DFT results

When TiCuIrAl (F-43m) is calculated with GGA-PBEsol, the elastic stiffness coefficient c44 is 108.8 GPa and the Voigt-Reuss-Hill Poisson ratio ν_VRH is 0.363.

We ran GGA-PBE on sphalerite (ZnS) and found that its effective mass of electrons is 0.17 m_0. As measured, ZnS (F-43m) has an electron mass of 0.3 m_e (zincblende, 298 K).

When NaCl-type LaTe is calculated with GGA-PBE, the atomic volume is 34 Å³ per atom. Experiment gives it a volume of 33.22 Å³/atom (diffraction).

We ran PET-MAD-S 1.6 (machine-learned potential) on Ta2TiCN2 (P-6m2, #187) and found that its softest optical mode frequency at q = 0 (negative if unstable) is 86.57 cm-1.